First-principles data

Ti2Co5NiAl4 (space group I4/mmm) by PET-OMat-S (machine-learned potential) → B0 164 GPa
BaAg2 (space group Cmmm) by HISS → calculated energy band gap 0.0 eV
RuBi6O12 (space group R-3) by MVS → net magnetization 0.1 μ_B/atom
C26H12S8 (space group P-1) by HSE12 (remark: doubtful) → effective mass of electrons 2.98 m0
CaSrCrSnO6 (space group F-43m) by GAM → V/N 13 Å³/atom
Pd3NiCu2 (space group P4/mmm) by MS0 → calculated energy band gap 0.0 eV
Rb2HCl (space group P4/mmm) by OFR2 → harmonic average of the effective mass of holes over crystal directions 1.621 m0
Nb3TiSi2Sn2 (space group P-6m2) by AM05 → mean density of states in a window of roughly ±0.4 eV centred on EF 0.531 states/eV per atom
PtAu15 (space group P-6m2) by EAM (force field) → V/N 17 Å³/atom
ordered In0.1Ga0.1Al0.8As0.4Sb0.6 (space group Pm) by PBEsol → R at 589 nm 40.32 %, refractive index at a wavelength of 589 nm 4.358, k at 589 nm 0.709, refractive index at a wavelength of 193 nm 0.871, k at 193 nm 2.274, photon energy at which the absorption coefficient reaches 10 μm⁻¹ 1.956 eV
Zn2OS (space group Pmmn) by PBEsol → effective mass of electrons 0.21 m0
Rb4HfTe4 (space group I-42m) by LC-ωPBE → calculated direct band gap 7.344 eV
D03 Fe3Ge, +1.5% uniaxial deformation along [111] by WC → V/N 11 Å³/atom [observed: unstrained Fe3Ge (P63/mmc): volume 12.21 Å³/atom (diffraction)]
BaCdCu2P2 (space group P-3m1), lattice fixed to that of BaMgCu2P2 by WC → mean density of states in a window of roughly ±0.2 eV centred on EF 0.143 states/eV per atom
Pt4Cu3Ag2 (space group Imm2) by PBEsol → crystallographic density Dx 15.36 g/cc, average nearest-neighbour interatomic distance 2.627 Å, cell length a 3.902 Å, lattice parameter b 8.152 Å, c lattice constant 8.066 Å, ⟨d⟩ from the Pt site to its 12 NNs 2.727 Å
V4ZnC2As (space group P-6m2), -0.75% uniaxial strain along [11-20] by HSE06 → calculated energy band gap 0.0 eV